Computed values

formula; symmetry; system; theory; remark; result; experiment
orthorhombic RuCo; Pmma; -; PET-OMat-S (machine-learned potential); -; enthalpy of formation 0.1 eV/atom; -
tetragonal HgAl2Te4; P-42m; -; HSE06 hybrid DFT; -; calculated band-gap energy 1.5 eV; -
orthorhombic Nb3Ru5Ni4; Pmmm; -2% biaxial strain parallel to (100); DFT (PBEsol); -; "near-Fermi-level density of states (DOS, window half-width ≈ 0.4 eV) 0.827 states/eV per atom; total energy per atom referenced to zero strain 13.69 meV atom⁻¹; average in-plane stress (σxx + σyy)/2 (tensile > 0) -8.542 GPa"; -
tetragonal Y2Co5As2; P4/mmm; -; PET-OMat-S (machine-learned potential); -; "isotropic shear modulus μ (Hill approximation) 60.88 GPa; Hill Young's modulus EH 156.1 GPa; elastic stiffness constant C11 204.1 GPa; elastic stiffness constant C12 58.32 GPa; elastic stiffness constant C13 91.51 GPa; elastic stiffness constant C33 183.6 GPa"; -
tetragonal Sc2AuIn8; P4/mmm; -; MACE-MPA-0 (machine-learned potential); -; bulk modulus B 61 GPa; -
triclinic AuCu2GaS4; P1; -; r2SCAN meta-GGA; -; enthalpy of formation -0.4 eV/atom; -
cubic NbFe2; Fd-3m; in the ferromagnetic phase; LAK; -; "near-Fermi-level density of states (DOS, window half-width ≈ 0.2 eV) 0.838 states/eV per atom; spin polarisation in the vicinity of the Fermi level 46.05 %; largest atomic spin magnetic moment 2.406 μ_B"; -
orthorhombic Na2BrI; Imma; -; r2SCAN meta-GGA; -; enthalpy of formation -1.7 eV/atom; -
trigonal AgCuIn2Bi4; P3m1; -; DFT (PBEsol); -; mean atomic volume 27 Å^3/atom; -
rhombohedral KLiNb2S6; R3; +3% biaxial strain parallel to (10-10); r2SCAN meta-GGA; -; "reciprocal of the direction-averaged inverse hole effective mass 0.821 m_e; total energy per atom referenced to zero strain 6.750 meV atom⁻¹; average in-plane stress (σxx + σyy)/2 (tensile > 0) 1.386 GPa"; -
rhombohedral Ti8SiC3; R-3m; +2.4% biaxial strain parallel to (10-10); PET-OMat-S (machine-learned potential); -; "total energy per atom referenced to zero strain 8.099 meV atom⁻¹; average in-plane stress (σxx + σyy)/2 (tensile > 0) 3.519 GPa"; -
monoclinic CoPt3Pd4; C2/m; -; HSEsol; -; magnetic moment 0.6 μB/atom; -
monoclinic HfMo2S8; C2/m; -; DFT-LDA; -; near-Fermi-level density of states (DOS, window half-width ≈ 0.4 eV) 0.259 states/eV per atom; -
Ruddlesden-Popper Sr2HfO4; -; -; HSE06 hybrid DFT; -; mean atomic volume 15 Å^3/atom; -
CaGeSe2; Fd-3m; -; r2SCAN meta-GGA; -; effective mass of electrons 0.29 m_e; -
cubic ZnN2O6; Pa-3; uniaxial strain ε = -2.4% along [110]; DFT (PBEsol); -; mean atomic volume 12 Å^3/atom; -
C4Br2F6Te; C2/c; at 4.5 GPa; rVV10; -; calculated direct band gap 1.934 eV; -
triclinic C6H2B2Cl2O4; P-1; under 4 GPa pressure; HSE06+D3(BJ); -; effective mass of electrons 1.21 m_e; -
trigonal Zn4S2SeTe; P3m1; uniaxial strain ε = -1% along [0001]; SevenNet-0+D3(BJ) (machine-learned potential); -; "total energy per atom referenced to zero strain 0.555 meV atom⁻¹; uniaxial tensile stress (negative in compression) -0.794 GPa"; -
monoclinic silver tetrachloroaurate; C2/m; uniaxial strain ε = +3% along [001]; rev-vdW-DF2; -; mean atomic volume 27 Å^3/atom; unstrained AgAuCl4 (C2/c): volume = 24.88 Å³/atom (diffraction)
monoclinic Ga4AlSb5; Cm; -; DFT-LDA; doubtful: the gap is so narrow that the bands may be inverted; effective mass of electrons 0.02 m_e; -
MnIrCoAl; P4/nmm; +2.4% uniaxial strain along [001]; rVV10; -; "near-Fermi-level density of states (DOS, window half-width ≈ 0.2 eV) 0.688 states/eV per atom; spin polarisation in the vicinity of the Fermi level 82.26 %; largest atomic spin magnetic moment 3.051 μ_B; magnetocrystalline anisotropy K per atom (K > 0 for an easy axis) 0.300 meV atom⁻¹; MAE density (easy axis if positive) 3.641 MJ/m³; orbital magnetic moment μL of the most magnetic species 0.064 μ_B"; -
tetragonal K2TeO2F4; I4/m; -; SevenNet-l3i5 (machine-learned potential); -; "elastic stiffness constant C44 8.01 GPa; VRH Poisson's ratio 0.262; vL (polycrystal) 2.655 km/s; polycrystalline shear wave velocity 1.509 km/s; ΘD (elastic) 188.7 K"; -
tetragonal Mg3Au4Al; I4/mmm; -; DFT (PBEsol); -; lowest zone-centre optic mode frequency (negative when imaginary) 45.43 cm^-1; -